How well do first-principles methods describe thiospinel Lu2FeS4?

Lattice constant a: calculated: PBEsol 10.63 Å | measured: 10.81 Å (spinel); 10.807 Å (diffraction)
Volume: calculated: r2SCAN 22.48 Å³/atom | measured: 22.54 Å³/atom (diffraction)